Task: estimate the DFT-PBEsol result for Cd2Mg5Se7 in R3m.
Answer: ρ 3.992 g/cm3, mean nearest-neighbor separation 2.579 Å, length of lattice vector a 4.232 Å, c-axis length 72.34 Å and average of the 4 shortest interatomic distances from the Se site 2.589 Å

Task: estimate the DFT (r2SCAN) result for Cd3N2 in C2/m.
Answer: ρ 8.014 g/cm3, mean nearest-neighbor separation 2.277 Å, length of lattice vector a 15.18 Å, lattice parameter b 3.477 Å, c-axis length 8.784 Å and interaxial angle β in the conventional cell 101.6 degrees
As measured, Cd3N2 (Ia-3) has a density of 7.67 g/cm³.

Task: estimate the DFT (r2SCAN) result for BaAgBi in P-6m2.
Answer: ρ 7.418 g/cm3, mean nearest-neighbor separation 3.142 Å, length of lattice vector a 4.931 Å, c-axis length 4.827 Å and average of the 3 shortest interatomic distances from the Bi site 2.847 Å

Task: estimate the DFT-PBEsol result for ordered Sr1.5Ca0.5NBr in Pm.
Answer: ρ 4.447 g/cm3, mean nearest-neighbor separation 2.683 Å, length of lattice vector a 6.645 Å, lattice parameter b 3.837 Å, c-axis length 7.523 Å and interaxial angle β in the conventional cell 107.2 degrees

Q: What does r2SCAN+rVV10 give for W3TiSe4Te4 in Pmm2?
A: The ρ is 8.333 g/cm3, the mean nearest-neighbor separation is 2.598 Å, the length of lattice vector a is 3.456 Å, the lattice parameter b is 13.63 Å, the c-axis length is 6.033 Å and the average of the 6 shortest interatomic distances from the Ti site is 2.631 Å.

Q: What does DFT (r2SCAN) give for Ag8TeF6 in R-3?
A: The ρ is 7.679 g/cm3, the mean nearest-neighbor separation is 2.298 Å, the length of lattice vector a is 8.526 Å, the c-axis length is 11.38 Å and the average of the 6 shortest interatomic distances from the Te site is 2.825 Å.

Task: estimate the DFT (r2SCAN) result for Pd3Au in Cmmm.
Answer: ρ 13.77 g/cm3, mean nearest-neighbor separation 2.791 Å, length of lattice vector a 5.582 Å, lattice parameter b 7.976 Å, c-axis length 2.796 Å and average of the 12 shortest interatomic distances from the Pd site 2.802 Å

Task: estimate the DFT (r2SCAN) result for Ga2B2AsP3 in Pm.
Answer: ρ 4.220 g/cm3, mean nearest-neighbor separation 2.077 Å, length of lattice vector a 5.848 Å, lattice parameter b 3.532 Å, c-axis length 6.267 Å and interaxial angle β in the conventional cell 90.17 degrees

Q: What does HSE06+D3 give for CdSiS3 in R-3?
A: The ρ is 4.221 g/cm3, the mean nearest-neighbor separation is 2.337 Å, the length of lattice vector a is 6.070 Å and the average of the 3 shortest interatomic distances from the Cd site is 2.520 Å.

Task: estimate the DFT (r2SCAN) result for MgHgZnSSe2 in Cc.
Answer: ρ 5.366 g/cm3, mean nearest-neighbor separation 2.450 Å, length of lattice vector a 7.141 Å, lattice parameter b 12.41 Å, c-axis length 7.161 Å and interaxial angle β in the conventional cell 110.5 degrees

Q: What does DFT (r2SCAN) give for LiHfPtTl in F-43m?
A: The ρ is 14.09 g/cm3, the mean nearest-neighbor separation is 2.818 Å, the length of lattice vector a is 6.509 Å and the average of the 8 shortest interatomic distances from the Tl site is 2.818 Å.

Task: estimate the DFT (r2SCAN) result for BaO4I2 in Ccce.
Answer: ρ 5.041 g/cm3, mean nearest-neighbor separation 1.998 Å, length of lattice vector a 6.553 Å, lattice parameter b 14.69 Å, c-axis length 6.232 Å and mean bond length at the I site for 2-fold coordination 1.868 Å

Task: estimate the DFT (r2SCAN) result for Sr2HgF6 in Immm.
Answer: ρ 5.822 g/cm3, mean nearest-neighbor separation 2.443 Å, length of lattice vector a 4.045 Å, lattice parameter b 5.709 Å, c-axis length 12.10 Å and mean bond length at the Sr site for 8-fold coordination 2.492 Å

Q: What does DFT (r2SCAN) give for ordered ZnSiAs0.5P1.5 in C2?
A: The ρ is 3.774 g/cm3, the mean nearest-neighbor separation is 2.295 Å, the length of lattice vector a is 11.87 Å, the lattice parameter b is 5.424 Å, the c-axis length is 5.442 Å and the interaxial angle β in the conventional cell is 117.0 degrees.

Task: estimate the hybrid DFT (HSE06) result for Sr3Sc2Cu2O5Te2 in I4/mmm.
Answer: ρ 5.571 g/cm3, mean nearest-neighbor separation 2.350 Å, length of lattice vector a 4.152 Å, c-axis length 28.18 Å and average of the 4 shortest interatomic distances from the Te site 2.653 Å

Q: What does DFT-PBEsol give for Sr2Cu2In in Immm?
A: The ρ is 5.643 g/cm3, the mean nearest-neighbor separation is 2.841 Å, the length of lattice vector a is 4.398 Å, the lattice parameter b is 5.932 Å, the c-axis length is 9.409 Å and the average of the 15 shortest interatomic distances from the Sr site is 3.495 Å.

Q: What does DFT (r2SCAN) give for LaTi2Ga2 in I4/mmm?
A: The ρ is 5.800 g/cm3, the mean nearest-neighbor separation is 2.785 Å, the length of lattice vector a is 4.191 Å, the c-axis length is 12.20 Å and the average of the 8 shortest interatomic distances from the Ti site is 2.843 Å.

Task: estimate the DFT (r2SCAN) result for MnRuNiAl in F-43m ([001] axis strained uniaxially by +0.75%).
Answer: ρ 7.896 g/cm3, mean nearest-neighbor separation 2.546 Å, shortest Mn–X distance (X in the first shell) 2.546 Å, maximum first-shell bond length around manganese 2.546 Å and average transverse strain -0.247 %

Q: What does DFT-PBEsol give for ordered Sn0.5Ge0.5Te1.75Se0.25 in P1?
A: The ρ is 5.634 g/cm3, the mean nearest-neighbor separation is 2.592 Å, the length of lattice vector a is 5.937 Å, the lattice parameter b is 5.970 Å, the c-axis length is 11.27 Å and the mean bond length at the Se site for 2-fold coordination is 2.482 Å.

Task: estimate the hybrid DFT (HSE06) result for AgGaSe2 in P-4m2.
Answer: ρ 5.572 g/cm3, mean nearest-neighbor separation 2.492 Å, length of lattice vector a 3.963 Å, c-axis length 6.366 Å and average of the 4 shortest interatomic distances from the Ga site 2.438 Å
In the lab, AgGaSe2 (chalcopyrite, I-42d) shows a density of 5.84 g/cm³ (X-ray).

Task: estimate the DFT (r2SCAN) result for Sn4GeSe6 in C2/m.
Answer: ρ 5.779 g/cm3, mean nearest-neighbor separation 2.827 Å, length of lattice vector a 7.160 Å, lattice parameter b 12.18 Å, c-axis length 7.131 Å and interaxial angle β in the conventional cell 109.2 degrees

Task: estimate the DFT-PBEsol result for CsCd4P3 in P4/mmm.
Answer: ρ 5.574 g/cm3, mean nearest-neighbor separation 2.770 Å, length of lattice vector a 4.384 Å, c-axis length 10.47 Å and average of the 9 shortest interatomic distances from the Cd site 2.950 Å

Task: estimate the hybrid DFT (HSE06) result for SrZnO2 in P3121.
Answer: ρ 5.036 g/cm3, mean nearest-neighbor separation 2.058 Å, length of lattice vector a 5.686 Å, c-axis length 6.537 Å and average of the 4 shortest interatomic distances from the Sr site 2.478 Å

Q: What does DFT (r2SCAN) give for ordered TiNiCuIn0.5Al0.5 in P-4m2?
A: The ρ is 7.340 g/cm3, the mean nearest-neighbor separation is 2.572 Å, the length of lattice vector a is 4.237 Å, the c-axis length is 6.076 Å and the average of the 13 shortest interatomic distances from the Ni site is 2.742 Å.

Task: estimate the DFT (r2SCAN) result for CsKLuInCl6 in R3.
Answer: ρ 3.349 g/cm3, mean nearest-neighbor separation 2.786 Å, length of lattice vector a 7.991 Å, c-axis length 18.15 Å and average of the 6 shortest interatomic distances from the Lu site 2.590 Å

Q: What does hybrid DFT (HSE06) give for CsAg2ScP2O8 in P-3m1?
A: The ρ is 4.954 g/cm3, the mean nearest-neighbor separation is 1.798 Å, the length of lattice vector a is 5.447 Å, the c-axis length is 7.614 Å and the average of the 7 shortest interatomic distances from the Ag site is 2.764 Å.

Q: What does DFT (r2SCAN) give for Ni6In5Sn in R32?
A: The ρ is 8.379 g/cm3, the mean nearest-neighbor separation is 2.559 Å, the length of lattice vector a is 6.884 Å, the c-axis length is 15.14 Å, the mean bond length at the Sn site for 6-fold coordination is 2.583 Å and the mean bond length at the In site for 6-fold coordination is 2.626 Å.

Q: What does DFT-PBEsol give for ordered Mo0.5W0.5Ni4 in P4/m?
A: The ρ is 11.06 g/cm3, the mean nearest-neighbor separation is 2.501 Å, the length of lattice vector a is 5.661 Å, the c-axis length is 3.509 Å, the mean bond length at the Mo site for 12-fold coordination is 2.517 Å and the mean bond length at the W site for 12-fold coordination is 2.518 Å.

Q: What does DFT (r2SCAN) give for ZrScAg2Ga2 in C2/m?
A: The ρ is 7.388 g/cm3, the mean nearest-neighbor separation is 2.725 Å, the mean bond length at the Sc site for 14-fold coordination is 3.074 Å and the mean bond length at the Zr site for 14-fold coordination is 3.040 Å.

Q: What does DFT (r2SCAN) give for ScRh2Si2 in I4/mmm?
A: The ρ is 6.625 g/cm3, the mean nearest-neighbor separation is 2.487 Å, the length of lattice vector a is 3.969 Å, the c-axis length is 9.767 Å and the average of the 4 shortest interatomic distances from the Rh site is 2.357 Å.

Q: What does DFT (r2SCAN) give for chalcopyrite ZnSnAs2 in I-42d?
A: The ρ is 5.481 g/cm3, the mean nearest-neighbor separation is 2.505 Å, the length of lattice vector a is 5.864 Å, the c-axis length is 11.77 Å and the mean bond length at the Zn site for 4-fold coordination is 2.466 Å.
When it is measured, the density is 5.53 g/cm³ (298 K, pycnometry) and a = 5.851, c = 11.703 Å (experimental value quoted from earlier work).

Task: estimate the DFT (r2SCAN) result for TiSiSb in P4/nmm.
Answer: ρ 6.105 g/cm3, mean nearest-neighbor separation 2.685 Å, length of lattice vector a 3.623 Å, c-axis length 8.195 Å and average of the 9 shortest interatomic distances from the Ti site 2.784 Å